Computed values

Formula, Symmetry, System, Theory, Remark, Result, experiment
Mg2ScPd2, C2/m, +1.6% uniaxial strain along [001], HISS+SOC, doubtful: it relaxed to a cell whose proportions differ from the given one's by over 8%, "mean density of states in a window of roughly ±0.2 eV centred on E_F 0.317 states/eV per atom; strain energy E_s 1.239 meV atom⁻¹; σ (uniaxial, tension positive) 1.328 GPa", -
Ca5B3O9F, Cm, at 6 GPa, DD-RSH-CAM, -, calculated energy band gap 8.72 eV, -
SnHf₃CGe₃, #156, -, DFT (r2SCAN), -, E_form 0.42 eV/atom, -
Ag3Tl3Te5Se, Cm, -, hybrid DFT (HSE06), -, calculated energy band gap 0.00 eV, -
GeSn, #51, in the unit cell of SiSn, DFT (r2SCAN), -, average nearest-neighbour interatomic distance 2.537 Å; mean Ge-site bond distance (CN = 4) 2.537 Å, -
tetragonal lead(II) titanate, -, under uniaxial strain of -2% in the [100] direction, DD-r2SCANH, -, calculated energy band gap 3.43 eV, -
half-Heusler TiPtGe, #216, under uniaxial strain of +1.5% in the [110] direction, GW (G0W0@HSE06), -, calculated energy band gap 1.39 eV, -
WC-type HfS, P-6m2, -, TPSS, -, mean density of states in a window of roughly ±0.2 eV centred on E_F 0.066 states/eV per atom, -
CsCl₂, #139, -, DFT-PBEsol, -, static relative permittivity 9.2, -
Y₂GaAlN₄, #82, -, PET-OMat-S (machine-learned potential), -, E_form -1.15 eV/atom, -
LaSc₂Cu, #99, -, DFT (LDA), -, K_0 59 GPa, -
MgZr3N, Pm-3m, on the lattice of MgTi3N, PBEsol+SOC, -, calculated energy band gap 0.00 eV, -
CdZnSn2As4, I-4, at 4.5 GPa, DFT (r2SCAN), -, atomic volume 25.1 Å³ per atom, -
K₆Zn₃O, #12, -, DFT-PBEsol, doubtful, lattice parameter a 13.07 Å, -
VW₃, #71, in the unit cell of TaW₃, DFT (r2SCAN), -, electron-phonon resistivity at 300 K 5.9 μΩ cm, -
IrPtSi, #216, -, DFT (LDA), -, E_form -0.70 eV/atom, -
rhenium nitride tetrachloride (ReNCl₄), #79, at 4 GPa, DFT (LDA), without LO-TO splitting, highest phonon wavenumber at q = 0 (without LO–TO splitting) 980 1/cm, -
Cs₂Li₃At₅, #12, +2.4% isotropic strain within the (100) plane, hybrid DFT (HSE06), -, calculated energy band gap 3.73 eV, -
scandium sesquiselenide (Sc₂Se₃), #164, -, r2SCAN+rVV10, -, atomic volume 24.6 Å³ per atom, -
BaSr3O3, R3m, -, DFT-PBEsol, -, K_0 41 GPa, -
MgAl₂SnO₆, #146, -, SevenNet-l3i5 (machine-learned potential), -, atomic volume 10.1 Å³ per atom, -
Mg₂ZrN₂, #164, under uniaxial strain of -3% in the [0001] direction, rSCAN, -, calculated energy band gap 0.00 eV, -
Li₂PbGeS₄, #121, under uniaxial strain of +1.2% in the [001] direction, DFT-PBEsol, -, "strain energy E_s 0.323 meV atom⁻¹; σ (uniaxial, tension positive) 0.413 GPa", -
h-BN, P63/mmc, +1.5% uniaxial strain along [1-100], RS-DDH, -, calculated lowest direct bandgap 6.725 eV, "BN (hexagonal (layered), P63/mmc): smallest direct gap = 6.42 eV (film, 300 K, photocurrent excitation spectroscopy)"